Calculated properties

## Sc$_{2}$CBr$_{2}$ (No. 166)
r2SCAN+rVV10 results
formation energy: -1.52 eV per atom

## Rb$_{2}$SiF$_{6}$ (No. 164)
r²SCAN results
formation energy: -3.41 eV per atom
experiment: Rb2SiF6 (Fm-3m): formation enthalpy = -2912 kJ/mol (298.15 K, National Bureau of Standards evaluated thermochemical data)

## CuAu-ordered CuGaS$_{2}$, without spin polarization
r²SCAN results
formation energy: -0.70 eV per atom

## ilmenite-type CuVO$_{3}$ (No. 148)
r2SCAN+U results
formation energy: -1.80 eV per atom

## LaCuSn (P-6m2)
r²SCAN results
formation energy: -0.63 eV per atom

## La2CeO5 (R-3m)
r²SCAN results
formation energy: -3.69 eV per atom

## TlMgGaS$_{4}$ (No. 82)
r2SCAN+rVV10 results
formation energy: -0.83 eV per atom

## Lu$_{3}$InSe$_{5}$ (No. 11)
r2SCAN+rVV10 results
formation energy: -1.77 eV per atom

## BaIr$_{2}$Al$_{2}$ (No. 129)
GGA-PBE results
formation energy: -0.59 eV per atom

## Na$_{4}$P$_{4}$O$_{8}$N$_{4}$H$_{4}$·2H$_{2}$O (No. 15)
r²SCAN results
formation energy: -1.54 eV per atom

## GdBO$_{3}$ (No. 62)
r²SCAN results
formation energy: -3.27 eV per atom

## RbCdHfF$_{7}$ (No. 63)
r²SCAN results
formation energy: -3.45 eV per atom

## ZrOsGe (No. 189)
r²SCAN results
formation energy: -0.69 eV per atom

## AcPtSi (No. 194)
r²SCAN results
formation energy: -1.17 eV per atom

## LaWN3 (Ima2)
r²SCAN results
formation energy: -1.22 eV per atom

## Pt2Ag (Fd-3m)
GGA-PBE results
formation energy: 0.03 eV per atom

## HfTe2 (P63mc)
optB88-vdW results
formation energy: -0.83 eV per atom

## RaNi12B6 (Cmcm)
r²SCAN results
formation energy: -0.20 eV per atom

## RhPtGe$_{2}$ (No. 31)
r²SCAN results
formation energy: -0.57 eV per atom

## HfSiSe (No. 129)
r²SCAN results
formation energy: -1.10 eV per atom

## Li$_{3}$Mg$_{2}$SbTe$_{2}$ (No. 119)
r²SCAN results
formation energy: -0.96 eV per atom

## Sr$_{2}$Nb$_{2}$O$_{7}$ (No. 74)
r²SCAN results
formation energy: -3.16 eV per atom

## InHf$_{2}$SbO$_{8}$ (No. 7)
r²SCAN results
formation energy: -2.73 eV per atom

## Cs$_{2}$Pt$_{4}$AuP$_{2}$ (No. 65)
r2SCAN+rVV10 results
formation energy: -0.49 eV per atom